Calculated properties

formula; space group; system; functional; remark; static k value; expt.
InGa₄AlP₆ (indium gallium aluminum phosphide); P3m1, trigonal; -; r²SCAN; -; 11.3; -
Sr4B2O6BrCl; P3m1; -; r²SCAN; -; 8.7; -
n = 2 Ruddlesden–Popper Sr₃Ti₂O₇; -; +0.75% [100]/[001] shear strain; GGA-PBEsol; -; 129.6; unstrained Sr3Ti2O7 (Ruddlesden-Popper n=2, I4/mmm): static permittivity 57.9 (ceramic, 300 K, dielectric measurement)
CsAgTe (cesium silver telluride); P6̄m2, hexagonal; -; GGA-PBEsol; doubtful; 11.6; -
BeCdZn₂S₄ (beryllium cadmium zinc sulfide); R3m, rhombohedral; biaxial ε_∥ = +3%, (0001) plane; GGA-PBEsol; -; 9.9; -
CsBrF₂; R3̄m, rhombohedral; biaxial ε_∥ = -0.75%, (0001) plane; GGA-PBEsol; -; 7.7; -
SnS₂ (tin sulfide); Pna2₁, orthorhombic; -; GGA-PBEsol; -; 10.4; SnS2 (P-3m1): static permittivity 6.2 (along c, infrared reflectivity)
TeSO₆; R3̄, rhombohedral; at the lattice parameters of TeSeO₆; GGA-PBEsol; doubtful; 36.9; -
BaSiN₂; I4̄2d, tetragonal; +2.4% (110) biaxial strain, out-of-plane dimension fixed; r²SCAN; -; 32.4; -
2H-YCuO₂; P6₃/mmc, hexagonal; biaxial ε_∥ = +0.5%, (0001) plane; r²SCAN; -; 10.5; -
AgRhSnS₄ (silver rhodium tin sulfide); Imma, orthorhombic; -; GGA-PBEsol; doubtful; 14.7; -
orthorhombic MgSiN₂; -; uniaxially strained by +2.4% along [100]; GGA-PBEsol; -; 8.9; unstrained MgSiN2 (Pna21): static permittivity 10 (powder)
Mg2PSb3; Cmc21; -; r²SCAN; doubtful; 15.7; -
Na₂BeGeSe₃S; P1, triclinic; biaxial ε_∥ = +1.5%, (001) plane; r²SCAN; -; 9.5; -
GeO₂; C2, monoclinic; -; r²SCAN; -; 4.9; GeO2 (phase not stated): static permittivity 7.44 (in the basal plane, 298 K, infrared)
hexagonal LiO; P63/mmc; -; GGA-PBEsol; -; 9.3; -